DFT results

[r²SCAN+rVV10] AuSnTe₃ in #2: volume per atom = 32.4 Å³/atom
[r²SCAN] CuAgZn in #12: volume per atom = 14.2 Å³/atom
[r²SCAN+rVV10] Sn2Te2Se in R-3m: volume per atom = 29.8 Å³/atom
[r²SCAN+rVV10] BaYCuTe3 in P21/m: volume per atom = 32.3 Å³/atom; vs measured: BaYCuTe3 (Cmcm): volume 30.44 Å³/atom (diffraction)